DFT results

When Rb₂Hg₂PdBr₂Cl₆ (C2/m) is calculated with r²SCAN+rVV10, the formation enthalpy is -1.24 eV/atom. When ScHf₂NiIr₂Al₃ (Amm2) is calculated with DFT (r2SCAN), the formation enthalpy is -0.90 eV/atom. We ran r²SCAN shifted to the HSE06 gap on double perovskite Ca₂InTaO₆ and found that its static refractive index n(0) is 1.98, its high-frequency dielectric constant is 3.92, its index of refraction n for 589 nm light is 2.02, its optical birefringence (λ → ∞) is 0.017, its optical anisotropy Δn (589 nm) is 0.019 and its ν_d is 38. When ScIr₂Ga₂ (P4/mbm) is calculated with DFT (r2SCAN), the width of the hyperbolic frequency range is 0.00 eV and the average interband ε₂ between 800 and 2500 nm is 31. When NaNiMnTe₃ (P2₁/m) is calculated with DFT (r2SCAN), the electron occupation of the 5p subshell per tellurium atom is 4.7 and the centroid of the occupied Te 5p PDOS (E_F = 0) is -2.83 eV. When Y2Cu3Ag (P4mm) is calculated with DFT (r2SCAN), the real part of the dielectric function at 633 nm is 3.5 and the imaginary permittivity ε″ at 633 nm is 17. When CsZnCrCl6 (P312) is calculated with r²SCAN+U+rVV10, the formation enthalpy is -1.59 eV/atom. We ran r²SCAN+rVV10 shifted to the HSE06 gap on RbCuRhCl₆ (C2) and found that its static refractive index n(0) is 1.88, its high-frequency dielectric constant is 3.55, its index of refraction n for 589 nm light is 1.98, its optical birefringence (λ → ∞) is 0.133, its optical anisotropy Δn (589 nm) is 0.195 and its direct absorption onset at α = 1 μm⁻¹ is 2.48 eV. When MnNi₈Al₂ (C2/m) is calculated with DFT (r2SCAN), the V_zz at the Mn nucleus is -0.66 ×10²¹ V/m², the quadrupole asymmetry parameter for manganese is 0.92, the magnitude of the Mn quadrupole coupling constant is 5.27 MHz, the maximum manganese nuclear quadrupole resonance (NQR) frequency is 1.41 MHz, the V_zz at the Al nucleus is -0.63 ×10²¹ V/m² and the quadrupole asymmetry parameter for aluminum is 0.80. We ran r²SCAN+U on ZnV₂O₄ (P1) and found that its energy separation between the spin-up and spin-down valence band maxima is 0.13 eV and its absolute difference between majority- and minority-spin CBM energies is 0.07 eV. When LaNi₂Ge₂ (P4/nmm) is calculated with DFT (r2SCAN), the mean Bader effective charge Q_B of La is 1.54 e, the mean Bader effective charge Q_B of Ni is -0.41 e and the mean Bader effective charge Q_B of Ge is -0.36 e. We ran DFT (r2SCAN) on HfMnB₄ (Cmmm) and found that its magnetization M is 0.00 μB/atom. We ran r²SCAN shifted to the HSE06 gap on CuPtSbSe₃ (P2₁2₁2₁) and found that its calculated absorption onset relative to the band gap is 0.10 eV, its direct absorption onset at α = 10 μm⁻¹ is 1.34 eV, its direct absorption coefficient at 589 nm is 57 per μm and its ideal solar cell efficiency η (thickness L = 0.5 μm, direct absorption) is 29.6 %. When KSr₂IO₆ (P2₁/c) is calculated with DFT (r2SCAN), the I–O nearest-neighbor distance is 1.88 Å, the Sr–O nearest-neighbor distance is 2.49 Å and the K–O nearest-neighbor distance is 2.53 Å. When La₂SbO₅F (P2₁/c) is calculated with DFT (r2SCAN), the G is 58.3 GPa, the Young's modulus of elasticity is 154 GPa, the Poisson coefficient is 0.32, the density is 6.80 g/cm^3, the bulk modulus (K) is 144 GPa and the elastic anisotropy index Aᵁ is 0.43. We ran DFT (r2SCAN) on Mn₂Ni₃Zn (P4/mmm) and found that its bulk elastic modulus is 158 GPa. We ran DFT (r2SCAN) on Ta₄CuP (P4/mcc) and found that its electron occupation of the 5d subshell per tantalum atom is 4.1, its centroid of the occupied Ta 5d PDOS (E_F = 0) is -2.34 eV, its electron occupation of the 3d subshell per copper atom is 9.5, its centroid of the occupied Cu 3d PDOS (E_F = 0) is -3.90 eV, its electron occupation of the 3p subshell per phosphorus atom is 3.5 and its centroid of the occupied P 3p PDOS (E_F = 0) is -5.72 eV. When Ce₆Pa₄O₁₉ (Cm) is calculated with DFT (r2SCAN), the free-carrier plasma frequency is 0.33 eV, the RMS Fermi velocity is 0.38 ×10⁵ m/s, the ρλ is 247 ×10⁻¹⁶ Ω m², the lowest Drude plasma frequency is 0.12 eV, the plasma frequency along the direction where it is highest is 0.47 eV and the ρ_0λ along the best axis is 142 ×10⁻¹⁶ Ω m². When BaCuBiSb (P4/nmm) is calculated with r²SCAN+rVV10, the formation enthalpy is -0.61 eV/atom. We ran DFT (r2SCAN) on TiSnO₃ (I4/m) and found that its r2SCAN gap without SOC is 1.43 eV. Experimentally, TiSnO3 (R-3) has a band gap of 1.82 eV (powder, diffuse reflectance). When Cs₂TlCl₃ (R3̄c) is calculated with r²SCAN+rVV10, the in-plane (ab) electron effective mass is 0.99 m0 and the m_e* along c is 0.79 m0. We ran hybrid DFT (HSE06) on ThSnI₆ (P3̄1c) and found that its calculated energy gap is 2.34 eV. When WB₂ (Pmmn) is calculated with DFT (r2SCAN), the bulk elastic modulus is 321 GPa. As measured, WB2 (P63/mmc) has a bulk modulus of 349 GPa (powder, ultrasonic). When Mg₂Ni₃In₂ (R3̄m) is calculated with DFT (r2SCAN), the ρλ product along the least favorable axis is 17.2 ×10⁻¹⁶ Ω m². We ran r²SCAN shifted to the HSE06 gap on Ca2CeH8 (Immm) and found that its static refractive index n(0) is 2.44, its high-frequency dielectric constant is 5.98, its index of refraction n for 589 nm light is 2.86, its optical birefringence (λ → ∞) is 0.221, its optical anisotropy Δn (589 nm) is 0.479 and its direct absorption onset at α = 1 μm⁻¹ is 2.24 eV. When Ca₄RuIn (C2/c) is calculated with DFT (r2SCAN), the average Bader volume of Ca is 17.6 Å^3, the average Bader volume of Ru is 37.9 Å^3 and the average Bader volume of In is 65.3 Å^3. When LaNi₃PdB (P6/mmm) is calculated with DFT (r2SCAN), the PDOS(E_F) of lanthanum 5d orbitals per eV per atom of La is 0.51, the PDOS(E_F) of lanthanum 4f orbitals per eV per atom of La is 0.048, the PDOS(E_F) of nickel 3d orbitals per eV per atom of Ni is 0.35, the PDOS(E_F) of palladium 4d orbitals per eV per atom of Pd is 0.19 and the PDOS(E_F) of boron 2p orbitals per eV per atom of B is 0.25. When La₃ScS₆ (Pnnm) is calculated with DFT (r2SCAN), the hydrostatic pressure coefficient of the energy gap is -44.0 meV/GPa, the calculated ∂E_g/∂(ln V) is 3.31 eV, the calculated a_V (lowest direct gap) is 3.31 eV and the bulk modulus (K) is 75.3 GPa. When LiSrYS₃ (C2/m) is calculated with DFT (r2SCAN), the energy offset between the first and second valence bands is 0.05 eV. We ran r²SCAN+rVV10 shifted to the HSE06 gap on C13H22O2 (P21) and found that its principal refractive index at 589 nm (26° from a) is 1.61, its RI at 589 nm (along b) is 1.62 and its 589 nm refractive index for polarization 27° off the c-axis is 1.67. When CoO2 (Pbcn) is calculated with r²SCAN+U, the electron occupation of the 3d subshell per cobalt atom is 7.1, the centroid of the occupied Co 3d PDOS (E_F = 0) is -3.20 eV, the electron occupation of the 2p subshell per oxygen atom is 4.8 and the centroid of the occupied O 2p PDOS (E_F = 0) is -4.13 eV. We ran hybrid DFT (HSE06) on K₂AgNpCl₈ (P2/m) and found that its calculated energy gap is 1.36 eV.